Simulation summary

the zinc silicon nitride(11-20) surface (R3m, #160) (film thickness 7.6 Å) was studied in HSE06@PBE, where its electron affinity equals 3.90 eV.
The (100) surface of Mg5CdO6 (C2/m) (13.9 Å film) was studied in DFT (PBE), where its electron affinity equals 3.36 eV.
A 2D form of CrP2Se8V (C2, #5) (thickness 1 layer) was studied in r2SCAN+rVV10, where its electron affinity equals 5.14 eV.
A (0001)-oriented surface of quartz (silicon(IV) oxide) (P3221, #154) (film thickness 5.5 Å) was studied in DFT (PBEsol), where its electron affinity equals 4.74 eV. As measured, SiO2 (phase not stated) has an electron affinity of 0.9 eV.
the dibarium silicide(111) surface (Fm-3m, #225) (film thickness 13.9 Å) was studied in r2SCAN meta-GGA, where its electron affinity equals 1.55 eV.
Within r2SCAN+rVV10, the Al2As5GaIn2(11-20) surface (R3m, #160) (film thickness 6.2 Å) is found to have an electron affinity of 4.71 eV.
Within rSCAN, a 2D form of Bi2InSbTe6 (Cm, #8) (layer count 2) (remark: doubtful) is found to have an electron affinity of 4.55 eV.
Within DFT-LDA, a 2D form of ordered InSe0.5S0.5 (P-3m1, #164) (layer count 3) (remark: doubtful) is found to have an electron affinity of 4.80 eV.
A sheet of GeCrTe3 (R-3) (2 layers) was studied in LDA+U, where its electron affinity equals 4.86 eV.
Within r2SCAN+D3(BJ), the Cu2InO4Sc(11-20) surface (P-3m1, #164) (film thickness 6.5 Å) is found to have an electron affinity of 3.66 eV.
Within DFT (PBEsol), the ordered In0.5Al0.5N(110) surface (I-42d, #122) (film thickness 5.0 Å) is found to have an electron affinity of 4.38 eV.
the zinc-blende ZnSe(110) surface (film thickness 18.3 Å) was studied in HSE06@PBE, where its electron affinity equals 3.92 eV. Experiment gives it an electron affinity of 4.12 eV ((110) face, photoemission ionisation energy minus band gap).
A 2D form of Cl6Mg2Zn (C2/m, #12) (layer count 2) was studied in r2SCAN+D3(BJ), where its electron affinity equals 2.75 eV.
A 2D form of ordered W0.5Mo0.5Se2 (C2/m, #12) (thickness 1 layer) was studied in PBE+D3(BJ), where its electron affinity equals 3.65 eV.
Within revPBE+D3(BJ), a 2D form of IInTe (P21/c, #14) (layer count 2) is found to have an electron affinity of 4.44 eV.
Within DFT (PBEsol), the GeN2OSi(001) surface (P21, #4) (film thickness 4.8 Å) is found to have an electron affinity of 4.08 eV.
Within PBE+D3(BJ), a 2D form of BiSb5Te9 (Cm, #8) (layer count 2) is found to have an electron affinity of 4.31 eV.
Within DFT (PBE), the HfO4Sn(100) surface (Cmmm, #65) (film thickness 6.8 Å) is found to have an electron affinity of 5.84 eV.
Within BLYP, the ordered Hf0.5Zr0.5O2(100) surface (Pmmn, #59) (film thickness 3.5 Å) is found to have an electron affinity of 1.97 eV.
The (11-20) surface of Cd3SSeTe (P3m1) (6.6 Å film) was studied in PBEsol+D3(BJ), where its electron affinity equals 4.18 eV.
the HgMgTe3Zn(11-20) surface (P3m1, #156) (film thickness 6.7 Å) was studied in DFT (PBEsol), where its electron affinity equals 3.77 eV.
Within PBE+D3(BJ), the (100) surface of α-CdSO4 (Pmn21) (6.6 Å film) is found to have an electron affinity of 4.50 eV.
Within DFT (PBEsol), the AlGaO3(0001) surface (R-3, #148) (film thickness 4.4 Å) is found to have an electron affinity of 3.11 eV.
Within r2SCAN+rVV10+SOC, the indium monoiodide(010) surface (Cmcm, #63) (film thickness 12.5 Å) is found to have an electron affinity of 3.09 eV.
A P substitutional on Te (P_Te) in a sheet of platinum ditelluride (7.14% P substitution) was studied in HSE06 hybrid DFT (remark: doubtful), where its electron affinity equals 4.43 eV.
The (010) surface of In3GaP2As2 (Cm) (8.3 Å film) was studied in HSE06@PBE, where its electron affinity equals 3.68 eV.
the pyrite ferrous disulfide(001) surface (Pa-3, #205) (film thickness 10.6 Å) was studied in DFT (PBE) (remark: doubtful), where its electron affinity equals 4.32 eV.
the lanthanum yttriate(10-10) surface (R32, #155) (film thickness 5.2 Å) was studied in DFT (PBEsol), where its electron affinity equals 1.79 eV.
the AlAs3GaIn(10-10) surface (P63mc, #186) (film thickness 10.6 Å) was studied in HSE06@PBE, where its electron affinity equals 3.73 eV.
A 2D form of titanium disulphide (P63/mmc, #194) (layer count 2) was studied in rev-vdW-DF2, where its electron affinity equals 6.29 eV.
Within DFT (PBE), the wurtzite magnesium telluride(11-20) surface (P63mc, #186) (film thickness 6.9 Å) is found to have an electron affinity of 3.13 eV.
Within DFT-LDA, a 2D form of GaInSSe (P63mc, #186) (thickness 1 layer) (remark: doubtful) is found to have an electron affinity of 4.11 eV.